Simulation summary

We ran r2SCAN50 on NiRb2O2 (I4/mmm) and found that its net moment is 0.4 μB per atom.

We ran r2SCAN0 on TlRbCs2Cl4 (I4/mmm) (+1% uniaxial strain along [001]) and found that its computed smallest direct gap is 5.970 eV, its energy relative to the unstrained cell is 0.311 meV/atom and its uniaxial stress, positive in tension is 0.342 GPa.

When PdLuSi (P63/mmc) is calculated with DFT-LDA (remark: doubtful: it includes the strain energy of another functional's geometry), the energy of formation is -0.9 eV per atom.

We ran GGA-PBEsol on GaHgRbF6 (P312) and found that its mean electron mass is 0.75 electron masses.

Experimentally, unstrained Ge (Fd-3m) has a highest zone-centre phonon of 301 cm⁻¹ (Raman spectroscopy). We ran r²SCAN on 4H-germanium (P63/mmc) (+1.2% biaxial strain in the (11-20) plane) (remark: without LO-TO splitting) and found that its top optical phonon is 291 cm⁻¹.

We ran HSE on Cu3GeN (Pm-3m) and found that its energy of formation is 0.5 eV per atom.

When CaSrS4 (P2/c) is calculated with GGA-PBEsol, the bulk modulus is 47 GPa.

When Cu2Zr3 (I4/mmm) (at 4 GPa) is calculated with MACE-MPA-0 (machine-learned potential) (remark: without LO-TO splitting), the top optical phonon is 187 cm⁻¹.